According to r2SCAN meta-GGA, YCo (Pnma) has a volume of 21.0 Å³/atom.

According to r2SCAN meta-GGA, lanthanum indium germanide (La4In5Ge2) (P2/m, No. 10) has a volume of 28.6 Å³/atom.

At the r2SCAN meta-GGA level, Ag5Au12Ga2 (C2/m) shows a volume of 17.6 Å³/atom.

According to r2SCAN meta-GGA, sodium palladium oxide (Na3PdO4) (P2/c, No. 13) has a volume of 11.5 Å³/atom.

According to r2SCAN meta-GGA, rhodium zinc germanide (Rh4Zn3Ge) (P4/mmm, No. 123) has a volume of 13.3 Å³/atom.

According to r2SCAN meta-GGA, ZrNb5C4 (C2/m) has a volume of 13.5 Å³/atom.

At the r2SCAN meta-GGA level, strontium palladium rhodium oxide (SrPdRhO6) (P312, No. 149) shows a volume of 13.8 Å³/atom.

According to r2SCAN meta-GGA, the Mg-Pd-Pt-Ga compound Mg3PdPt2Ga3 (P-62m, No. 189) has a volume of 16.3 Å³/atom.

According to r2SCAN meta-GGA, the Ho-Au compound HoAu (Cmcm, No. 63) has a volume of 23.1 Å³/atom. Experiment gives HoAu (Pm-3m) a volume of 22.20 Å³/atom (diffraction).

According to r2SCAN meta-GGA, the Y-Rh-Cu compound Y2RhCu (P4/mmm, No. 123) has a volume of 20.3 Å³/atom.

At the r2SCAN meta-GGA level, β-Ta2N shows a volume of 13.3 Å³/atom.

At the r2SCAN meta-GGA level, the Mg-Au-In compound Mg3Au2In (P4/mmm, No. 123) shows a volume of 19.3 Å³/atom.

According to r2SCAN meta-GGA, thallium barium oxide (Tl2Ba2O5) (Pnma, No. 62) has a volume of 18.4 Å³/atom. As measured, it has a volume of 18.17 Å³/atom (diffraction).

According to r2SCAN meta-GGA, yttrium copper silicide (Y3Cu4Si2) (C2/m, No. 12) has a volume of 18.5 Å³/atom.

According to r2SCAN meta-GGA, lithium strontium mercury fluoride (Li2SrHgF8) (P-1, No. 2) has a volume of 13.8 Å³/atom.

According to r2SCAN+U, K2CuP2O7 (P-42_1m, No. 113) has a volume of 14.9 Å³/atom. Measurements on it find a volume of 14.76 Å³/atom (100 K, diffraction).

According to r2SCAN meta-GGA, gold aluminum sulfide (AuAlS2) (P6_3/mmc, No. 194) has a volume of 19.4 Å³/atom.

At the r2SCAN meta-GGA level, potassium plutonium oxide (K4PuO6) (R-3c, No. 167) shows a volume of 18.2 Å³/atom.

At the r2SCAN meta-GGA level, strontium calcium tungsten oxide (Sr2CaWO6) (Pmmn, No. 59) shows a volume of 14.2 Å³/atom. Experiment gives Sr2CaWO6 (P21/c) a volume of 13.84 Å³/atom (293 K, diffraction).

According to r2SCAN meta-GGA, chromium ruthenium rhodium germanide (CrRuRhGe) (F-43m, No. 216) has a volume of 13.5 Å³/atom.

According to r2SCAN meta-GGA, Au6Sn2Ge (C2/m) has a volume of 21.1 Å³/atom.

At the r2SCAN+rVV10 level, Li2ZnSiTe4 (I-4, No. 82) shows a volume of 28.8 Å³/atom.

At the r2SCAN meta-GGA level, TlBa7(BO3)6 (R-3, No. 148) shows a volume of 15.2 Å³/atom.

According to r2SCAN meta-GGA, calcium nickel arsenide (CaNi2As2) (I4/mmm, No. 139) has a volume of 16.3 Å³/atom.

According to r2SCAN meta-GGA, the Sc-Pd-Al compound Sc3Pd12Al (P4/mmm, No. 123) has a volume of 15.4 Å³/atom.

At the r2SCAN meta-GGA level, the Mg-Pd-Ag compound Mg2Pd3Ag3 (Pmmm, No. 47) shows a volume of 16.1 Å³/atom.

At the r2SCAN meta-GGA level, the Ba-Pd-Cu compound Ba2Pd2Cu15 (R-3m, No. 166) shows a volume of 15.0 Å³/atom.

According to r2SCAN+U, copper zinc cobalt oxide (Cu3ZnCo4O12) (Im-3, No. 204) has a volume of 8.7 Å³/atom.

According to r2SCAN+rVV10, LaBi2Cu2O4Te2 (I4/mmm) has a volume of 18.9 Å³/atom.

At the r2SCAN meta-GGA level, the Co-Ga compound Co3Ga (Immm, No. 71) shows a volume of 11.5 Å³/atom.

According to r2SCAN meta-GGA, Hf2Pd3 (Cmcm) has a volume of 17.4 Å³/atom.

At the r2SCAN meta-GGA level, Cr3Pd13 (Amm2) shows a volume of 14.8 Å³/atom.